Computed values

According to r2SCAN+D3(BJ), V substituting for Nb in BaNbO3 [P63/mmc] (1 in 8) (remark: doubtful: the moment doesn't fit the electron count, so bands are partly filled on this k-mesh) has a calculated widest gap near the Fermi level of 1.500 eV and a calculated gap between filled and empty levels of 0.000 eV.
According to r2SCAN+D3(BJ)-ATM, In substituting for V in BaVF6 [R-3m] (25% In) has a calculated widest gap near the Fermi level of 2.295 eV and a calculated gap between filled and empty levels of 0.000 eV.
At the BLYP level, a neutral H interstitial in Cu2HgI4 [P-42m] (28-atom cell) (remark: doubtful) shows a calculated widest gap near the Fermi level of 0.243 eV. In the lab, Cu2HgI4 (I-42m) shows a band gap of 1.96 eV (film, optical measurement).
According to HSE06 hybrid DFT, a sheet of HfSn4SSe9 has a calculated widest gap near the Fermi level of 1.048 eV and a calculated gap between filled and empty levels of 1.048 eV.